First-principles data

| Formula | Space group | System | experiment | Method | Remark | Result |
|---|---|---|---|---|---|---|
| Zn3Ca2Ba2HgO8 | P4/mmm | +1.6% uniaxial strain along [100] | - | PBE | - | DOS near EF (about ±0.4 eV) 0.124 states/eV per atom |
| NiCoSb6 | C2/m | -2% biaxial strain in the (001) plane | - | PBEsol | - | DOS near EF (about ±0.4 eV) 0.389 states/eV per atom; E(ε) − E(0) 9.640 meV per atom; half-trace of the in-plane stress tensor (compression negative) -3.459 GPa |
| ReMoS4 | P-3m1 | at 0.5 GPa | - | rVV10 | - | DOS near EF (about ±0.4 eV) 0.446 states/eV per atom |
| MoWSi2C4 | P3m1 | P3m1 order with 40% unlike pairs | - | WC | - | DOS near EF (about ±0.4 eV) 0.415 states/eV per atom |
| NbTaTiC3 | P3m1 | - | - | SCAN | - | DOS near EF (about ±0.4 eV) 0.301 states/eV per atom |
| MoW3Ge2Si6 | C2/m | -3% biaxial strain in the (100) plane | - | PBE | - | DOS near EF (about ±0.4 eV) 0.169 states/eV per atom; E(ε) − E(0) 42.01 meV per atom; half-trace of the in-plane stress tensor (compression negative) -16.75 GPa |
| AlIn5Sb6 | Immm | - | - | TPSS | - | DOS near EF (about ±0.4 eV) 0.475 states/eV per atom |
| Co2NiAs2Cl2 | Cm | +0.75% shear strain between [010] and [001] | - | PBE | - | DOS near EF (about ±0.4 eV) 0.680 states/eV per atom; E(ε) − E(0) 0.094 meV per atom; shear stress 0.214 GPa |
| Zn4Cu4AsP3 | P-43m | -3% biaxial strain in the (001) plane | - | PBEsol | - | DOS near EF (about ±0.4 eV) 0.100 states/eV per atom |
| TiTa3Si8 | C222 | +2.4% uniaxial strain along [010], other dimensions held | - | r²SCAN | - | DOS near EF (about ±0.4 eV) 0.290 states/eV per atom; E(ε) − E(0) 9.287 meV per atom; stress along the uniaxial loading direction (positive for tension) 8.603 GPa |
| ordered ZrSe0.5Te1.5 | P3m1 | +2.4% uniaxial strain along [1-100] | - | LDA | - | DOS near EF (about ±0.4 eV) 0.472 states/eV per atom |
| MoW2NbSe8 | P3m1 | at 4 GPa | - | LDA | - | DOS near EF (about ±0.4 eV) 0.220 states/eV per atom |
| Al3Cu8Ni | I-4m2 | on the lattice of NiCu8Sn3 | - | PBE | - | DOS near EF (about ±0.4 eV) 0.372 states/eV per atom |
| Fe3MoLi4P4 | Amm2 | - | - | revPBE | - | DOS near EF (about ±0.4 eV) 0.483 states/eV per atom; electron spin polarization in an energy window around EF -29.72 %; maximum atom-resolved spin moment 1.384 μB |
| δ-MoN | P63mc | - | - | LDA | - | DOS near EF (about ±0.4 eV) 0.399 states/eV per atom |
| ZrW2N3 | P3m1 | - | - | rVV10+SOC | - | DOS near EF (about ±0.4 eV) 0.501 states/eV per atom |
| AlBP2 | P-6m2 | - | - | PBE+D4 | - | DOS near EF (about ±0.4 eV) 0.328 states/eV per atom |
| TaMo3Se8 | Imm2 | -0.5% biaxial strain in the (010) plane | - | GFN1-xTB (tight binding) | - | DOS near EF (about ±0.4 eV) 0.308 states/eV per atom; E(ε) − E(0) 0.478 meV per atom; half-trace of the in-plane stress tensor (compression negative) -0.834 GPa |
| fcc Ni | - | no spin | - | PBEsol | doubtful | DOS near EF (about ±0.4 eV) 2.116 states/eV per atom |
| SrMn2As2 | P-3m1 | spins ferromagnetic | SrMn2As2 (trigonal CaAl2Si2-type, P-3m1): ordered moment 3.6 μB (for Mn, neutron diffraction) | PBEsol | - | DOS near EF (about ±0.4 eV) 0.814 states/eV per atom; electron spin polarization in an energy window around EF -8.45 %; maximum atom-resolved spin moment 2.372 μB |
| Nb3Ta3C2N4 | Cm | -1% biaxial strain in the (001) plane | - | r²SCAN | - | DOS near EF (about ±0.4 eV) 0.319 states/eV per atom |
| Ni9LaMg2 | R-3m | +0.5% biaxial strain in the (0001) plane | - | PBEsol | - | DOS near EF (about ±0.4 eV) 1.027 states/eV per atom; maximum atom-resolved spin moment 0.270 μB; E(ε) − E(0) 0.443 meV per atom; half-trace of the in-plane stress tensor (compression negative) 1.331 GPa |
| TaNb2VO8 | Cmm2 | - | - | SCAN | - | DOS near EF (about ±0.4 eV) 0.285 states/eV per atom; electron spin polarization in an energy window around EF 68.21 %; maximum atom-resolved spin moment 2.315 μB |
| HfGeN2 | P4/mmm | - | - | PBEsol | - | DOS near EF (about ±0.4 eV) 0.280 states/eV per atom |
| ZrMoIr2Si2 | Pmc21 | at 4 GPa | - | r²SCAN | - | DOS near EF (about ±0.4 eV) 0.422 states/eV per atom |
| ReMo3S4Te4 | P3m1 | - | - | vdW-DF-cx | - | DOS near EF (about ±0.4 eV) 0.283 states/eV per atom |
| WPO5 | Pnma | +1% biaxial strain in the (001) plane | - | PBEsol | doubtful | DOS near EF (about ±0.4 eV) 0.368 states/eV per atom |
| Ir2PtRuSi8 | P2/m | at 2.5 GPa | - | PBE | - | DOS near EF (about ±0.4 eV) 0.356 states/eV per atom |
| TiWO4 | Pmn21 | +2.4% shear strain between [010] and [001] | - | PBE | doubtful: the average over energy may be far from the value at the Fermi level itself, and can even change the other way | DOS near EF (about ±0.4 eV) 0.420 states/eV per atom |
| Ga7Cs | R-3m | -3% uniaxial strain along [1-100] | - | PBEsol | - | DOS near EF (about ±0.4 eV) 0.156 states/eV per atom; E(ε) − E(0) 4.719 meV per atom; stress along the uniaxial loading direction (positive for tension) -2.181 GPa |
| MoTaHfC3 | P-3m1 | -2.25% uniaxial strain along [11-20] | - | r²SCAN | - | DOS near EF (about ±0.4 eV) 0.327 states/eV per atom; E(ε) − E(0) 9.173 meV per atom; stress along the uniaxial loading direction (positive for tension) -11.55 GPa |
| Y2C3 | I-43d | - | - | PBE | - | DOS near EF (about ±0.4 eV) 0.359 states/eV per atom |